Computed values

With r2SCAN+D3(BJ), we obtain for In2Al5P3Sb4 (R3m, #160) a volume of 27 Å³/atom. With HSE06 hybrid DFT, we obtain for In4Al2NP5 (Pm) a volume of 22 Å³/atom. Calculations on Ba4PoTe3 (Pm-3m, #221) with PET-MAD-S 1.6+D3(BJ) (machine-learned potential) yield a volume of 43 Å³/atom. Calculations on ScRhPtPd (Pmmm, #47) with mBEEF yield a volume of 15 Å³/atom. Experimentally, Mg3BN3 (P63/mmc) has a volume of 12.46 Å³/atom (diffraction). With r2SCAN meta-GGA, we obtain for Mg3BN3 (P63/mmc) a volume of 12 Å³/atom. As measured, unstrained AlAs (F-43m) has a volume of 22.67 Å³/atom (diffraction). With r2SCAN meta-GGA, we obtain for NiAs-type AlAs (P63/mmc) (+2.4% biaxial strain in the (0001) plane) a volume of 19 Å³/atom. Experiment gives unstrained CoAs2 (P21/c) a volume of 15.42 Å³/atom (diffraction). With PET-OMat-S (machine-learned potential), we obtain for monoclinic cobalt diarsenide (-1% axial strain in the [010] direction) a volume of 16 Å³/atom. With AM05, we obtain for HfWSi2C4 (P3m1, #156) a volume of 12 Å³/atom. Calculations on ordered ZnS0.8Te0.2 (R3m, #160) (4.5 GPa) with WC yield a volume of 20 Å³/atom. With optB88-vdW, we obtain for Rh2PtAl3 (P4/mmm, #123) a volume of 14 Å³/atom. With r2SCAN0, we obtain for RbBaSbCl6 (P312, #149) a volume of 37 Å³/atom. Calculations on ordered Ba0.5Sr0.5S0.25Se0.75 (Pmmm, #47) with r2SCAN meta-GGA yield a volume of 33 Å³/atom. Calculations on GaB2N3 (P3m1) with rMS-RPBEl yield a volume of 8 Å³/atom. Calculations on ordered Cd0.2Zn0.8S0.2Se0.8 (I-4m2, #119) with DFT (PBEsol) yield a volume of 23 Å³/atom. Calculations on BaCaZnBi2 (Cmc21) (+1% biaxial strain in the (001) plane) with DFT (PBEsol) yield a volume of 32 Å³/atom. With CHGNet 0.3.0 (machine-learned potential), we obtain for Ba2SrLa3Ca6 (I4mm, #107) ((110) biaxial strain, ε = -1.5%) a volume of 45 Å³/atom. Calculations on Ga2AlBSb4 (P3m1, #156) ((0001) biaxial strain, ε = -1%) with HSE06 hybrid DFT yield a volume of 26 Å³/atom. With DFT (PBEsol), we obtain for La3YAg4Te8 (P1) a volume of 30 Å³/atom. As measured, WB2 (P6/mmm) has a volume of 8.03 Å³/atom (diffraction). With r2SCAN meta-GGA, we obtain for WB2 (R-3m) a volume of 10 Å³/atom. Calculations on Al4BAs5 (R3m) with r2SCAN meta-GGA yield a volume of 21 Å³/atom. Calculations on AgScGa (P6_3/mmc, #194) with r2SCAN meta-GGA yield a volume of 18 Å³/atom. Calculations on B3NP2 (Imm2, #44) with r2SCAN meta-GGA yield a volume of 10 Å³/atom. With BEEF-vdW, we obtain for ordered CdSn0.5Ge0.5As2 (I-4, #82) a volume of 29 Å³/atom. With r2SCAN meta-GGA, we obtain for La2GeMoO8 (I-4, #82) ((001) biaxial strain, ε = +0.8%) a volume of 14 Å³/atom.